1. Li<sub>2</sub>MgNi<sub>3</sub>O<sub>8</sub> [No. 212], (100) face, on: anion: DFT (r2SCAN) E<sub>ads</sub>(H) on an anion -2.71 eV
2. KCuO [No. 142]: hybrid DFT (HSE06) atomic volume 19.9 Å^3/atom [measured: KCuO (I-4m2): volume 19.82 Å³/atom (diffraction)]
3. Na2Sn(PO4)2 [P-3]: DFT (r2SCAN) K<sub>0</sub> 64 GPa
4. Ca<sub>3</sub>Pd<sub>12</sub>Ag [No. 229], (111) face: r²SCAN+rVV10 γ<sub>surf</sub> 1.41 J m⁻²
5. Zr<sub>9</sub>Au<sub>4</sub>C<sub>6</sub> [No. 166], (0001) face: DFT (r2SCAN) (remark: on (0001), next to Au) r2SCAN H<sub>2</sub>O(g) dissociative chemisorption barrier 1.23 eV, dissociation barrier of adsorbed H<sub>2</sub>O (r2SCAN) 1.49 eV, r2SCAN transition-state energy for H<sub>2</sub>O dissociation 1.23 eV
6. SrPbBi2 [P4/mmm]: r²SCAN+rVV10 magnetic moment 0.00 Bohr magnetons per atom
7. PuMg<sub>7</sub>B<sub>16</sub> [No. 191]: DFT (r2SCAN) mass density 4.08 g/cm³, E<sub>compound</sub> − E<sub>competing</sub> phases 65 meV/atom, atomisation energy per atom 4.96 eV atom⁻¹, electronic density of states at the Fermi level N(E<sub>F</sub>) 0.22 per eV per atom
8. V6CoSi [Pm-3]: DFT (r2SCAN) maximum atomic magnetic moment μ<sub>max</sub> 0.78 μB, saturation magnetic polarisation J<sub>s</sub> 0.00 T, magnitude of the spin polarization at the Fermi level 0.00 %, energy by which FM order is favored over the best competing order -7 meV per magnetic atom